Calculated properties

crystal	symmetry	system	theory	remark	result	observed
cubic inverse perovskite Ca3GeO	-	-	HSE06	-	calculated max. energy gap near EF 0.494 eV; calculated E_LUMO − E_HOMO 0.494 eV	Ca3GeO (Imma): band gap = 0.8 eV (powder, diffuse reflectance)
NaFeO2	Pc	F substituting for O (site 2 of 2), 1 in 16	HSE06	-	calculated max. energy gap near EF 2.738 eV; calculated E_LUMO − E_HOMO 2.738 eV; total magnetization of the cell 1 μ_B; largest on-site spin moment 3.889 μ_B	-
Cu2S4SiSr	I-42m	-	HISS	-	calculated max. energy gap near EF 3.089 eV; calculated E_LUMO − E_HOMO 3.089 eV	Cu2S4SiSr (P3121): band gap = 3.04 eV (powder, 295 K, diffuse reflectance)
Bi6I12PbPt	R-3	-	r2SCANh	-	calculated max. energy gap near EF 1.893 eV; calculated E_LUMO − E_HOMO 1.893 eV	-
Cl2FrI	R-3m	Se_I, 1 of 8 replaced	TASK	-	calculated max. energy gap near EF 2.233 eV; calculated E_LUMO − E_HOMO 0.000 eV	-
ordered MgS0.25Se0.75	Pmn2_1	Te_S, 1 of 8 replaced	r²SCAN	-	calculated max. energy gap near EF 3.323 eV; calculated E_LUMO − E_HOMO 3.323 eV	-
KNaHgTe2	I-4m2	-	DSH	-	calculated max. energy gap near EF 1.230 eV; calculated E_LUMO − E_HOMO 1.230 eV	-
6H-silicon carbide	P6_3mc	Cl_C (site 1 of 3), 1 of 24 replaced	r2SCAN+D3(BJ)-ATM	doubtful: the cell, or its vacuum, may be too small for this result	calculated max. energy gap near EF 0.535 eV	undoped SiC (6H, P63mc): band gap = 3.02 eV (low temperature)
Cl6LiSbTl2	C2/m	Sn_Sb, 1 of 4 replaced	r2SCAN+rVV10	-	calculated max. energy gap near EF 1.845 eV; calculated E_LUMO − E_HOMO 0.376 eV	-
CuHg2InS4	Pmn2_1	-	B3LYP	-	calculated max. energy gap near EF 0.972 eV; calculated E_LUMO − E_HOMO 0.972 eV	-
BiMg2O6P	Cmcm	As_P, 1 of 4 replaced	HSE06	-	calculated max. energy gap near EF 5.027 eV; calculated E_LUMO − E_HOMO 5.027 eV	-
orthorhombic lanthanum vanadite	-	Cl_O (5-fold site), 1 of 24 replaced	HSE06	not the ground state	calculated max. energy gap near EF 1.637 eV; calculated E_LUMO − E_HOMO 1.637 eV; total magnetization of the cell 17 μ_B; largest on-site spin moment 2.136 μ_B	undoped LaVO3 (Pnma): band gap = 1.1 eV (optical spectroscopy)
K2NiF4-type dicalcium silicate	-	Ti_Ca, 1 of 10 replaced	HSE06	-	calculated max. energy gap near EF 2.926 eV; calculated E_LUMO − E_HOMO 2.764 eV; total magnetization of the cell 2 μ_B; largest on-site spin moment 1.660 μ_B	-
silver thioarsenate	Pmn2_1	Sb_Ag (site 1 of 2), 1 of 12 replaced	r²SCAN	-	calculated max. energy gap near EF 1.204 eV; calculated E_LUMO − E_HOMO 1.204 eV	-
cadmium cyanamide	R-3m	Ge_N, 6.25% Ge-doped	HSE06	doubtful: the cells may be in different spin or electronic states, so their differences needn't come from the stated change	calculated max. energy gap near EF 1.395 eV; calculated E_LUMO − E_HOMO 0.000 eV	-
AlGa6N7	Cm	-	HISS	-	calculated max. energy gap near EF 4.172 eV; calculated E_LUMO − E_HOMO 4.172 eV	-
Br4Rb	P1	I_Br (site 1 of 8), 1 of 24 replaced	LDA	-	calculated max. energy gap near EF 1.716 eV; calculated E_LUMO − E_HOMO 1.716 eV	-
ordered PbSe0.5Te0.5	I4_1/amd	-	r²SCAN	-	calculated max. energy gap near EF 0.713 eV; calculated E_LUMO − E_HOMO 0.713 eV	PbSe0.5Te0.5 (alloy, Fm-3m): band gap = 0.3 eV (300 K, optical gap)
Al4BGa3N8	Cm	-	DSH	-	calculated max. energy gap near EF 4.949 eV; calculated E_LUMO − E_HOMO 4.949 eV	-
InGa7TeSe7	P3m1	neutral Se vacancy (site 6 of 7), 48-atom cell	HISS	-	calculated max. energy gap near EF 0.726 eV; calculated E_LUMO − E_HOMO 0.726 eV	-
chalcopyrite copper aluminum ditelluride	-	-	r2SCAN+D3(BJ)	-	calculated max. energy gap near EF 1.755 eV; calculated E_LUMO − E_HOMO 1.755 eV	band gap = 2.06 eV (approximate)
CaN6	Fddd	As substituting for N (2-fold site), 1 in 36	GW (G₀W₀@r2SCAN)	-	calculated max. energy gap near EF 4.892 eV; calculated E_LUMO − E_HOMO 4.892 eV	-
hafnium oxide	Pca2_1	-	evGW0@r2SCAN	-	calculated max. energy gap near EF 6.399 eV; calculated E_LUMO − E_HOMO 6.399 eV	HfO2 (phase not stated): band gap = 5.9 eV
indium monosulfide	Pnnm	I_S, 1 of 16 replaced	r2SCAN+rVV10	-	calculated max. energy gap near EF 0.852 eV; calculated E_LUMO − E_HOMO 0.000 eV	undoped InS (orthorhombic, Pnnm): band gap = 1.9 eV
AsCdNTh	R-3m	P_N, 1 of 8 replaced	HSE06	-	calculated max. energy gap near EF 1.143 eV; calculated E_LUMO − E_HOMO 1.143 eV	-
Rb2PdN2O4Cl2	Cmce	S substituting for O, 1 in 16	DD-PBE0	-	calculated max. energy gap near EF 4.864 eV; calculated E_LUMO − E_HOMO 4.864 eV	-
CdMg3O7Zn3	Cm	neutral V_Mg (site 3 of 3), supercell size: 28 atoms	HISS	-	calculated max. energy gap near EF 1.553 eV; calculated E_LUMO − E_HOMO 0.866 eV; total magnetization of the cell 2 μ_B; largest on-site spin moment 0.738 μ_B	-
KRbS4Sc2	P-6m2	-	PBE0	-	calculated max. energy gap near EF 3.551 eV; calculated E_LUMO − E_HOMO 3.551 eV	-
Mg3CdZn2O6	C222	neutral F interstitial, 24-atom cell	DD-r2SCANH	-	calculated max. energy gap near EF 2.591 eV; calculated E_LUMO − E_HOMO 1.601 eV; total magnetization of the cell 1 μ_B; largest on-site spin moment 0.643 μ_B	-
indium monotelluride	C2/m	neutral V_Te (site 2 of 3), supercell size: 36 atoms	rVV10	-	calculated max. energy gap near EF 0.292 eV; calculated E_LUMO − E_HOMO 0.292 eV	undoped InTe (I4/mcm): band gap = 0.22 eV (polycrystal, optical absorption)
tribarium silicate	I4/mcm	Te_Si, 1 of 4 replaced	HISS	-	calculated max. energy gap near EF 4.236 eV; calculated E_LUMO − E_HOMO 4.236 eV	-
Zn3S2Se	I-4m2	neutral S-on-Se antisite, 30-atom cell	HSE06	-	calculated max. energy gap near EF 2.892 eV; calculated E_LUMO − E_HOMO 2.892 eV	-